crystal	space group	system	method	remark	result	expt.
AgO	P4_2/mmc, no. 131	-	PBE	-	lowest optical phonon at the zone centre (negative if imaginary) 112.0 cm⁻¹	-
GaAs	P6_3mc, no. 186	lattice parameters set to GaP values	PBE	doubtful	mean electronic relative permittivity 11.73	unstrained GaAs (F-43m): electronic permittivity 10.9 (300 K)
ScGe2SbS5	-	2D sheet, strained +0.5% along both in-plane axes	PBE	doubtful	ionization potential 6.5 eV	-
Ti2WNbO8	Cm, no. 8	-	PBEsol	-	volume 12 Å³ per atom	-
rock salt GaP	Fm-3m, no. 225	-	r2SCAN	-	volume 17 Å³ per atom	GaP (F-43m): volume 20.24 Å³/atom (diffraction)
NbTa2TiN4	P2/m, no. 10	external pressure of 6 GPa	PBEsol	-	density of states within about 0.2 eV of the Fermi level 0.421 states/eV per atom	-
Nb4HfN5	I4/m, no. 87	-	PBE	-	density of states within about 0.2 eV of the Fermi level 0.318 states/eV per atom	-
Zn2SSe	Pmn21	+1.6% biaxial strain in the (010) plane	r2SCAN	-	volume 22 Å³ per atom	-
InSc2N3	C2/m, no. 12	C2/m configuration, 50% heteroatomic pairs	PBEsol	-	calculated band gap 1.0 eV	-
cubic perovskite NbKO3	-	-2% equibiaxial strain in (001)	MACE-MPA-0 (machine-learned potential)	-	energy relative to the unstrained cell 13.53 meV/atom; mean in-plane stress, positive in tension -8.532 GPa	-
PdPtFe2	I4/mmm, no. 139	-	optB88-vdW	doubtful: it includes the strain energy of another functional's geometry	energy relative to the Pmmm order 0.846 meV/atom	-
SnCu2Ag	Fm-3m, no. 225	+4.5% equibiaxial strain in (111)	LDA	doubtful	mean Fermi velocity 10.24 10⁵ m/s	-
Ba2OI2	Ibam, no. 72	-1.5% equibiaxial strain in (001)	PET-MAD-S 1.6 (machine-learned potential)	-	energy relative to the unstrained cell 2.567 meV/atom; mean in-plane stress, positive in tension -0.779 GPa	-
PtSnSe4	P2/c, no. 13	under uniaxial strain of -2.4% in the [010] direction	rev-vdW-DF2	-	longest distance from Sn to its first shell of neighbours 2.758 Å; mean transverse strain 1.453 %	-
Cu5Na3O4	Cm, no. 8	-1.6% equibiaxial strain in (001)	PBEsol	doubtful	strain normal to the (001) plane 2.038 %	-
GeTeO4	Cmmm, no. 65	external pressure of 10 GPa	PBEsol	-	lattice constant a 6.658 Å; lattice constant b 6.666 Å; lattice constant c 3.056 Å; density 6.469 g/cm³; mean distance to the nearest neighbour 1.932 Å; shortest distance from Ge to its first shell of neighbours 1.864 Å	-
BiScO3	R3c	-	vdW-DF-C09	-	volume 14 Å³ per atom	BiScO3 (C2): volume 13.73 Å³/atom (diffraction)
α-AgF2	-	+1% equibiaxial strain in (001)	rev-vdW-DF2	-	density of states within about 0.4 eV of the Fermi level 0.545 states/eV per atom; energy relative to the unstrained cell 0.698 meV/atom; mean in-plane stress, positive in tension 1.052 GPa	-
Ta3HfC4	Pm-3m, no. 221	external pressure of 7.5 GPa	r2SCAN	-	lowest optical phonon at the zone centre (negative if imaginary) 155.0 cm⁻¹	-
MnCdSn2O6	R3	-	PBEsol	doubtful	density of states within about 0.2 eV of the Fermi level 0.062 states/eV per atom; spin polarisation near the Fermi level 82.14 %	-
Zn3CdS4	Amm2, no. 38	-	r2SCAN	-	hole mass (harmonic mean over directions) 0.413 m_e	-
bilayer Ruddlesden-Popper Mo2Sr3O7	-	-1% equibiaxial strain in (001)	PET-OMAD-S (machine-learned potential)	-	energy relative to the unstrained cell 2.698 meV/atom; mean in-plane stress, positive in tension -3.266 GPa	-
GaInZn3O6	R3m, no. 160	external pressure of 6 GPa	PET-OMAD-S (machine-learned potential)	-	volume 11 Å³ per atom	-
alpha-Li3N	-	+2% biaxial strain in (0001), no Poisson relaxation	GW (G0W0 from PBE)	-	calculated band gap 1.7 eV	unstrained Li3N (P6/mmm): band gap 2.2 eV (300 K)